Simulation summary

As4CdGa4S (R3m, No. 160) was studied in r²SCAN, where its E_f equals -0.52 eV per atom.

Within Boltzmann equation in PET-MAD, on a structure that the potential relaxed and DFT didn't, ordered Ga0.25Al0.75N (R3m, No. 160) (temperature: 300, grain: 20) is found to have a κ_l,avg (grain size 20 nm, 300 K, MLIP-BTE) of 21.22 W/mK.

Within r²SCAN, B8Be2MgSc (Amm2, No. 38) is found to have a net magnetic moment μ of 0.00 μB per atom.

Within r²SCAN+rVV10, Ge2OsTe2 (P21/c, No. 14) is found to have a ρ_calc of 8.85 g/cm^3, an E_compound − E_competing phases of 171 meV atom⁻¹ and a cohesive energy of 4.24 eV per atom.

Within HSE06+D3, ilmenite-type TlSbO3 (R-3) is found to have an E_f of -1.27 eV per atom.

tin dioxide (SnO2) (Pbca, No. 61) was studied in r²SCAN, where its atomic volume equals 12.6 Å^3/atom. Experiment gives SnO2 (P42/mnm) a volume of 11.92 Å³/atom (diffraction).

Sn3SeS2 (Pnma) was studied in HSE, where its theoretical E_g (direct) equals 1.20 eV.

Within r²SCAN, scandium monoselenide (ScSe) (P63/mmc, No. 194) is found to have a ρ_calc of 5.04 g/cm^3, an E_compound − E_competing phases of -49 meV atom⁻¹ and an electronic density of states at the Fermi level N(E_F) of 0.44 per eV per atom.

Within r²SCAN, Co4Rh2O9 (P-3c1) is found to have an E_f of -1.15 eV per atom.

Within r²SCAN, of the electrons alone, at long wavelengths, BaInKMoO6 (F-43m, No. 216) is found to have a refraction index of 2.180 and an optical anisotropy Δn of 0.000.

The (10-17) facet of dicalcium nitride (Ca2N) (R-3m, No. 166) was studied in r²SCAN, where its E_surf equals 0.59 J m⁻².

Os2PoTe3 (R-3, No. 148) was studied in r²SCAN+rVV10, where its shear modulus G equals 93 GPa and its Young's modulus equals 228 GPa.

Within r²SCAN, Hf4Ta3Mo4Os (R3m) (wavelength: 633, thickness: 10) is found to have a smallest eigenvalue of the plasma frequency tensor of 3.33 eV, a plasma frequency anisotropy ω_p,mid/ω_p,max along the principal axes of 1, a reflectance (633 nm) of 63 %, a −ε′/ε″ (633 nm) of 0.00, a L* colour parameter of 84 and a redness (a*) of -1.

CaAl2CO2 (P-3m1) (temperature: 300) was studied in Boltzmann equation in r²SCAN, where its Tr(κ_L)/3 at room temperature from DFT (r2SCAN) and the Boltzmann transport equation equals 25.87 W/mK, its smallest principal value of the lattice thermal conductivity tensor at room temperature calculated with the r²SCAN functional equals 25.6 W/mK, its highest-to-lowest directional ratio of lattice thermal conductivity κ_l at room temperature obtained by solving the BTE with r2SCAN force constants equals 1.02, its mean relative phonon linewidth at room temperature (BTE, r2SCAN) equals 1.20 % and its r2SCAN BTE coherent share of κ_lat at room temperature equals 1.00 %.

Within G0W0 with the Bethe-Salpeter equation (from r²SCAN), As2NiS4 (P21/c, No. 14) (remark: estimated for the indirect exciton, with the direct one at 1.21 eV) is found to have a theoretical optical band gap (G0W0-BSE) of 1.04 eV.

Within r²SCAN, AlN (F-43m) (temperature: 300, grain: 20) is found to have a maximum directional lattice thermal conductivity at room temperature from the Boltzmann transport equation with r2SCAN of 312.82 W/mK, a direction-averaged phonon thermal conductivity of the isotopically pure crystal at room temperature from the Boltzmann transport equation with r2SCAN of 313.17 W/mK, a four-phonon scattering fraction for heat-carrying modes at room temperature from the Boltzmann transport equation with r2SCAN of 2.0 %, a phonon mean free path at which the normalized cumulative κ_L reaches 0.5 (BTE with r2SCAN, T = 300 K) of 170.0 nm, a lattice thermal conductivity along the a axis at room temperature from the Boltzmann transport equation with r2SCAN of 312.82 W/mK and a BTE-calculated b-direction phonon thermal conductivity κ_ph at room temperature in r2SCAN of 312.82 W/mK. In experiments on AlN (wurtzite, P63mc), the thermal conductivity is 180 W/(m K) (ceramic).

Within r²SCAN, Hf19N18 (R-3, No. 148) is found to have a net magnetic moment μ of 0.00 μB per atom.

Mg2Ni3O8 (R-3m) was studied in r²SCAN+U, where its atomic volume equals 10.3 Å^3/atom.

Within r²SCAN, a B4RuW(20-21) slab (P-6m2, No. 187) is found to have an E_surf of 2.91 J m⁻².

Cr2C (Pnnm) (no spin) was studied in r²SCAN, where its atomic volume equals 9.6 Å^3/atom.

Within r²SCAN+rVV10, BaLiTe2 (P4/nmm, No. 129) is found to have a net magnetic moment μ of 0.00 μB per atom.

L10 HgPt was studied in r²SCAN, where its net magnetic moment μ equals 0.00 μB per atom.

Within r²SCAN, GaMg13O12 (P4/nmm, No. 129) (spin-unpolarized) is found to have an E_f of -2.71 eV per atom.

Within HSE, HOSc (Pnma, No. 62) is found to have a κ_L along a at room temperature (HSE06, BTE) of 9.87 W/mK, a b-axis lattice thermal conductivity at room temperature (HSE06, phonon BTE) of 9.53 W/mK, a lattice part of the thermal conductivity parallel to c at room temperature (Boltzmann transport theory, HSE06 hybrid DFT) of 8.57 W/mK, a thermal-conductivity-weighted median phonon mean free path at room temperature from HSE06 BTE calculations of 42.0 nm, an isotropic average of κ_l at room temperature in the absence of isotopic disorder (HSE06 Boltzmann transport calculation) of 9.33 W/mK and a fractional four-phonon scattering rate Γ_4/Γ_tot of heat-carrying phonons at room temperature from the HSE06 Boltzmann transport equation (BTE) of 14.7 %.